DFT results

Crystal	Space group	System	Theory	Average volume per atom [Å^3/atom]	lab value
C3Hf2Nb2	C2/m, monoclinic	-	r2SCAN	13.4	-
hcp Cu	P6_3/mmc, hexagonal	no spin	r2SCAN+rVV10	11.3	Cu (Fm-3m): volume = 11.81 Å³/atom (diffraction)
Be5Cd24MgSe30	C2, monoclinic	-	HSEsol	25.5	-
BaNi2Sn2	P4/nmm, tetragonal	-	r2SCAN	22.2	-
Bi2MgO6Ti	R3, rhombohedral	-	r2SCAN+rVV10	12.4	-
Fe10Si2Y	Immm, orthorhombic	-	r2SCAN	12.9	-
Ca2CdPd2	Immm, orthorhombic	-	r2SCAN	22.6	-
AlCrMgS4	Imma, orthorhombic	-	r2SCAN+rVV10	18.7	-
MgNTi3	Pm-3m, cubic	-	r2SCAN	14.6	-
Cd8Hg3Te12W	P1, triclinic	-	r2SCAN+rVV10	34.3	-
Cu4Sr3Zn4	Immm, orthorhombic	-	r2SCAN+rVV10	21.0	-
SiTe4Zn2	I-4, tetragonal	-	r2SCAN+rVV10	29.2	-
Al5O12Yb3 garnet	-	-	HSE06	10.6	volume = 10.64 Å³/atom (293 K, diffraction)
Mg2NiSc2	I4/mmm, tetragonal	-	r2SCAN	20.1	-
B2GeO8Sm2	Pbcn, orthorhombic	-	r2SCAN	10.9	volume = 10.91 Å³/atom (293 K, diffraction)
CuCr2O4	I41/amd	-	r2SCAN+rVV10	9.9	volume = 10.10 Å³/atom (293 K, diffraction)
GaLa3O6	Cmc2_1, orthorhombic	-	r2SCAN	15.8	-
Al10MgO16	R3m, rhombohedral	-	HSE06	9.3	-
CaGa2S4	Cccm, orthorhombic	-	r2SCAN	22.2	CaGa2S4 (P21/c): volume = 22.55 Å³/atom (270 K, diffraction)
Au5MgSr	I-4m2, tetragonal	-	r2SCAN	20.2	-
Ag2GaInSe4	I-4, tetragonal	-	r2SCAN	26.4	-
Ni7Ta2	C2/m, monoclinic	-	r2SCAN	11.8	-
Bi2O6Se	C2/c, monoclinic	-	HSE06	14.4	-
Ge4SbTe5	Immm	-	r2SCAN+rVV10	27.0	-